Calculated properties

crystal; symmetry; system; experiment; functional; remark; result
rock-salt NbC; Fm-3m; uniaxially strained by +2.4% along [110]; -; DFT (PBEsol); -; "density of electronic states g(E) within roughly 0.2 eV on either side of the Fermi level 0.369 states/eV per atom; average electron speed at the Fermi level 7.973 10⁵ m/s; Drude plasma energy ħω_p averaged over directions 7.517 eV; directionally averaged resistivity–mean free path product 7.109 10⁻¹⁶ Ω m²; energy relative to the unstrained structure 9.622 meV per atom; uniaxial stress (tension positive) 11.38 GPa"
TaNbW2 intermetallic; P4/mmm; -; -; vdW-DF-cx; -; "density of electronic states g(E) within roughly 0.2 eV on either side of the Fermi level 0.639 states/eV per atom; average electron speed at the Fermi level 7.127 10⁵ m/s"
antiperovskite Sc3InC; Pm-3m; on the lattice of Sc3AlC; -; r2SCAN meta-GGA; -; density of electronic states g(E) within roughly 0.2 eV on either side of the Fermi level 0.100 states/eV per atom
bcc W; -; (111) in-plane biaxial strain of -1%; "W (Im-3m): product of resistivity and mean free path 10.1 10⁻¹⁶ Ω m² (film, by Fuchs' model, Fuchs-Sondheimer fit of resistivity against thickness); unstrained W (Im-3m): plasma energy 7 eV (infrared surface-wave interferometry), plasma energy 6.4 eV"; DFT (PBEsol); -; "density of electronic states g(E) within roughly 0.2 eV on either side of the Fermi level 0.459 states/eV per atom; average electron speed at the Fermi level 8.315 10⁵ m/s; Drude plasma energy ħω_p averaged over directions 7.947 eV; bare in-plane plasma frequency ω_p,ab 7.943 eV; c-axis Drude plasma frequency 7.953 eV; directionally averaged resistivity–mean free path product 7.608 10⁻¹⁶ Ω m²"
beta-LiAl; -; uniaxially strained by -2% along [110]; -; r2SCAN meta-GGA; -; "density of electronic states g(E) within roughly 0.2 eV on either side of the Fermi level 0.135 states/eV per atom; energy relative to the unstrained structure 2.015 meV per atom; uniaxial stress (tension positive) -2.192 GPa"
B2 CoAl; Pm-3m; -; Young's modulus 300 GPa (B2, 250 K); r2SCAN meta-GGA; -; "density of electronic states g(E) within roughly 0.2 eV on either side of the Fermi level 0.354 states/eV per atom; average electron speed at the Fermi level 3.271 10⁵ m/s; Hill shear modulus 133.4 GPa; Young's modulus (Voigt–Reuss–Hill average) 326.8 GPa; elastic modulus C11 329.5 GPa; elastic modulus C12 132.3 GPa"
tetragonal Pt2Si; -; (001) in-plane biaxial strain of +1.5%; -; PW91; -; "density of electronic states g(E) within roughly 0.2 eV on either side of the Fermi level 0.340 states/eV per atom; average electron speed at the Fermi level 7.902 10⁵ m/s"
In2Ni intermetallic; I4/mcm; constrained to the Zr2Ni lattice; -; DFT (PBE); doubtful; density of electronic states g(E) within roughly 0.2 eV on either side of the Fermi level 0.462 states/eV per atom
fluorite-type PtSn2; -; uniaxially strained by -1.5% along [111]; -; DFT-LDA; -; "density of electronic states g(E) within roughly 0.2 eV on either side of the Fermi level 0.355 states/eV per atom; average electron speed at the Fermi level 8.683 10⁵ m/s"
C15 YAl2; -; -; -; WC; -; density of electronic states g(E) within roughly 0.2 eV on either side of the Fermi level 0.595 states/eV per atom
B1 ScSb; -; under 6 GPa pressure; -; r2SCAN meta-GGA; -; "density of electronic states g(E) within roughly 0.2 eV on either side of the Fermi level 0.147 states/eV per atom; Drude plasma energy ħω_p averaged over directions 3.006 eV; directionally averaged resistivity–mean free path product 41.43 10⁻¹⁶ Ω m²"
W3Ni intermetallic; Pm-3m; -; -; TPSS; -; "density of electronic states g(E) within roughly 0.2 eV on either side of the Fermi level 0.776 states/eV per atom; average electron speed at the Fermi level 5.344 10⁵ m/s"